CaMg2Bi2 in P-3m1, -1.5% biaxial strain in the (0001) plane / r²SCAN / minimum optical phonon frequency ω_min at the Γ point (imaginary modes negative) 60.59 cm^-1 / lattice thermal conductivity at 300 K, averaged over x, y and z 5.183 W/(m·K) / basal-plane (⊥ c) lattice thermal conductivity at T = 300 K 5.104 W/(m·K) / lattice contribution to the c-axis thermal conductivity at 300 K 5.343 W/(m·K) / isotopically pure lattice thermal conductivity κ_pure at 300 K, averaged over x, y and z 5.212 W/(m·K) [experiment: unstrained CaMg2Bi2 (P-3m1): thermal conductivity 2.91 W/(m K) (polycrystal, 295 K, less the electrons' part, measured total less Wiedemann-Franz electronic part); unstrained CaMg2Bi2 (P-3m1): thermal conductivity 2.9 W/(m K) (polycrystal, 302 K, less the electrons' part)]
Mg2ScPb in P4/mmm, lattice fixed to that of Mg2ScSn / LDA / minimum optical phonon frequency ω_min at the Γ point (imaginary modes negative) 136.1 cm^-1
Zn2Cd2Se2TeS in P1 / r²SCAN / minimum optical phonon frequency ω_min at the Γ point (imaginary modes negative) 51.32 cm^-1
SrThF6 in Fm-3m / PBEsol / minimum optical phonon frequency ω_min at the Γ point (imaginary modes negative) 31.59 cm^-1 / direction-averaged optical dielectric constant 1.873 / polarization-averaged long-wavelength refractive index 1.369 / birefringence (n_e − n_o) 0.000
YAgS2 in C2 / PBEsol / minimum optical phonon frequency ω_min at the Γ point (imaginary modes negative) 53.07 cm^-1 / direction-averaged optical dielectric constant 8.133 / lattice thermal conductivity at 300 K, averaged over x, y and z 1.489 W/(m·K) / isotopically pure lattice thermal conductivity κ_pure at 300 K, averaged over x, y and z 1.491 W/(m·K) / polarization-averaged long-wavelength refractive index 2.852
K3MgCdBiO6 in C2, lattice fixed to that of K3MgCoBiO6 / HSE06 / minimum optical phonon frequency ω_min at the Γ point (imaginary modes negative) 98.96 cm^-1
InGa4P3Sb2 in R3m, +3% biaxial strain in the (0001) plane, other dimensions held / PBEsol (remark: doubtful: differences from other cells or methods may come from unequal k-meshes, smearings or other settings) / minimum optical phonon frequency ω_min at the Γ point (imaginary modes negative) 37.65 cm^-1
Mg3Ga in Pm-3m / PET-OMat-S (machine-learned potential) / minimum optical phonon frequency ω_min at the Γ point (imaginary modes negative) 128.1 cm^-1
MgZr3 in I4/mmm, under biaxial strain of +0.75% in the (001) plane / PET-MAD-S 1.6 (machine-learned potential) / minimum optical phonon frequency ω_min at the Γ point (imaginary modes negative) 88.04 cm^-1
InAl3P2As2 in Amm2, +1.2% uniaxial strain along [100] / r²SCAN / minimum optical phonon frequency ω_min at the Γ point (imaginary modes negative) 59.68 cm^-1 / lattice thermal conductivity at 300 K, averaged over x, y and z 28.66 W/(m·K) / isotopically pure lattice thermal conductivity κ_pure at 300 K, averaged over x, y and z 28.72 W/(m·K)
Ga3AlP2Sb2 in P3m1, +2% [11-20] uniaxial strain / PBEsol / minimum optical phonon frequency ω_min at the Γ point (imaginary modes negative) 38.92 cm^-1
Sc3GaAlN5 in R3m / PET-OMat-S (machine-learned potential) / minimum optical phonon frequency ω_min at the Γ point (imaginary modes negative) 67.54 cm^-1